{"compound": "Na4SnO3", "space_group": "Cc", "method": "r2SCAN", "ΔEf [eV atom⁻¹]": -1.54}
{"compound": "monoclinic SrSiN2", "space_group": "P2_1/c, no. 14", "method": "AMSET (on r²SCAN's bands)", "μe in the photovoltaic cell [cm²/Vs]": 40.3, "hole drift mobility in the PV cell [cm²/Vs]": 9.5}
{"compound": "rhombohedral LiSnS2", "space_group": "R-3m, no. 166", "method": "the RPA on the volume (on r²SCAN's orbitals)", "RPA equilibrium volume [Å³/atom]": 18.82}
{"compound": "orthorhombic BaSm2CoO5", "space_group": "Immm, no. 71", "method": "r²SCAN+U", "ΔEf [eV atom⁻¹]": -3.08}
{"compound": "orthorhombic NbB", "space_group": "Fmmm, no. 69", "system": "no spin", "method": "r2SCAN", "ΔEf [eV atom⁻¹]": -0.68}
{"compound": "cubic ThHg2Sn(110) surface", "space_group": "Fm-3m, no. 225", "method": "r2SCAN", "surface energy per unit area [J/m2]": 0.54}
{"compound": "tetragonal HfV2Ga4(001) surface", "space_group": "I4/mmm, no. 139", "method": "r2SCAN", "vacuum work function [eV]": 3.83}
{"compound": "BaSi2O5", "space_group": "C2/c", "method": "r2SCAN", "ΔEf [eV atom⁻¹]": -3.17, "expt.": "BaSi2O5 (Pnma): formation enthalpy = -2553 kJ/mol (298 K, calorimetry)"}